Simulation summary

Pb2Be2P3Sb (C2)
functional: PET-OMat-S (machine-learned potential)
volume per atom: 23.1 Å3/atom

CuAu4 (I4/mmm)
functional: LDA
volume per atom: 15.6 Å3/atom

Zn2AgNi2Ca (P-3m1)
functional: vdW-DF2
volume per atom: 18.4 Å3/atom

Li3Cl2At (Imm2), (001) in-plane biaxial strain of -2.4%
functional: HISS
volume per atom: 24.5 Å3/atom

AgCsPo (P4/nmm)
functional: r2SCAN+D3(BJ)-ATM
volume per atom: 37.6 Å3/atom

Ta2Se3 (P21/m), (100) in-plane biaxial strain of -2.4%
functional: MACE-MPA-0 (machine-learned potential)
volume per atom: 20.0 Å3/atom

Cs3FrBr4 (Cmmm), (010) in-plane biaxial strain of -0.75%
functional: r2SCAN+D3(BJ)-ATM
volume per atom: 48.1 Å3/atom

Mg4ZnCu3 (P4/mmm)
functional: r2SCAN+SOC
volume per atom: 15.7 Å3/atom

SnCdSe2 (P4/mmm)
functional: r2SCAN
volume per atom: 25.0 Å3/atom

Zn3SeTe2 (P3m1)
functional: r2SCAN
volume per atom: 26.6 Å3/atom

ZnAuY2 (Pm)
functional: vdW-DF3-opt2
volume per atom: 23.0 Å3/atom

W6Ti (R-3m)
functional: MACE-MPA-0 (machine-learned potential)
volume per atom: 16.1 Å3/atom

BiAg5F8 (C2/m)
functional: r2SCAN
volume per atom: 16.2 Å3/atom

rock-salt MgTe
functional: PBEsol
volume per atom: 25.8 Å3/atom
expt.: MgTe (P63mc): volume = 32.42 Å³/atom (diffraction)

ZrBaAsPO8 (Cm)
functional: MACE-MPA-0 (machine-learned potential)
volume per atom: 16.3 Å3/atom

SnGe12Si3 (P3m1)
functional: GFN1-xTB (tight binding)
volume per atom: 24.3 Å3/atom

Mg2LiAg (Fm-3m)
functional: r2SCAN
volume per atom: 18.3 Å3/atom

ZnAgCuSiSTe3 (P1)
functional: r2SCAN
volume per atom: 25.7 Å3/atom

CsGeTeS2 (P1)
functional: HSE06
volume per atom: 37.1 Å3/atom

Cu3AsS4 (I-42m), +3% uniaxial strain parallel to [100]
functional: MACE-MPA-0 (machine-learned potential)
volume per atom: 18.7 Å3/atom
expt.: unstrained Cu3AsS4 (Pmn21): volume = 18.37 Å³/atom (diffraction)

SnLa2CaO6 (R3)
functional: PBEsol
volume per atom: 14.4 Å3/atom

CSi3 (R-3m)
functional: PBEsol
volume per atom: 14.2 Å3/atom

WO2F2 (Pmc21)
functional: LDA
volume per atom: 18.4 Å3/atom

GaRh2CaSi (I4mm), 15 GPa
functional: HISS+SOC
volume per atom: 15.6 Å3/atom